| Crystal | Space group | System | Method | Remark | Result | measured |
|---|---|---|---|---|---|---|
| VSnPtSe₆ | P3m1, trigonal | - | LDA | - | density of electronic states g(E) within roughly 0.2 eV on either side of the Fermi level 0.381 states/eV per atom; spin polarisation in the vicinity of the Fermi level 70.05 %; maximum atom-resolved spin moment 1.314 μ_B | - |
| Sn₅O₆ | P2₁/c, monoclinic | - | rev-vdW-DF2 | - | directionally averaged hole effective mass (harmonic mean) 0.833 m0 | - |
| Ca₂TiSnO₆ | P4/mmm, tetragonal | - | PBEsol+U | doubtful | directionally averaged hole effective mass (harmonic mean) 1.157 m0 | - |
| GaBP2 | R3m | +1.6% biaxial strain in the (0001) plane | r2SCAN+D3(BJ) | - | directionally averaged hole effective mass (harmonic mean) 0.252 m0 | - |
| monoclinic zirconium(IV) oxide | - | - | PBE | - | average volume per atom 12.0 Å3/atom | volume = 11.74 Å³/atom (diffraction) |
| α-aluminium trifluoride | - | - | r2SCAN | - | average volume per atom 10.7 Å3/atom | volume = 10.90 Å³/atom (diffraction) |
| WReS₄ | P2₁/m, monoclinic | at 6 GPa | PBE+D3(BJ) | - | density of electronic states g(E) within roughly 0.4 eV on either side of the Fermi level 0.279 states/eV per atom | - |
| NaI (sodium iodide) | Fm3̄m, cubic | -1.2% biaxial strain in the (001) plane | MACE-MPA-0 (machine-learned potential) | - | average volume per atom 34.3 Å3/atom | unstrained NaI (Fm-3m): volume = 33.90 Å³/atom (diffraction) |
| IrCuAl₄ | I422, tetragonal | - | PBE | - | c-axis resistivity–mean free path product 15.61 10⁻¹⁶ Ω m² | - |
| CoRh₄Al₅ | P4/m, tetragonal | at 5 GPa | PBE | - | density of electronic states g(E) within roughly 0.2 eV on either side of the Fermi level 0.286 states/eV per atom | - |
| IrCoSi₂ | P4/mmm, tetragonal | - | PET-OMat-S (machine-learned potential) | doubtful: it relaxed to a cell whose proportions differ from the given one's by over 8% | average volume per atom 12.1 Å3/atom | - |
| NaSb | P2₁/c, monoclinic | +3% uniaxial strain along [100], other dimensions held | PBE | - | average electron effective mass 0.23 m0 | - |
| PbSnSSe | P4/mmm | +2% uniaxial strain along [110], other dimensions held | LDA | - | average nearest-neighbor distance 2.939 Å; min. Pb–1NN distance 2.939 Å; longest center-to-vertex distance in the Pb coordination polyhedron 2.998 Å | - |
| In4GaSb5 | Cm | -2.4% biaxial strain in the (001) plane | SevenNet-l3i5 (machine-learned potential) | - | average volume per atom 34.4 Å3/atom | - |
| In₂NP | P6̄m2, hexagonal | - | rev-vdW-DF2 | doubtful | density of electronic states g(E) within roughly 0.2 eV on either side of the Fermi level 0.205 states/eV per atom | - |
| GeCrTe3 | - | sheet, +2.4% biaxial strain in its plane | TPSS | - | CBM depth below vacuum 4.58 eV | - |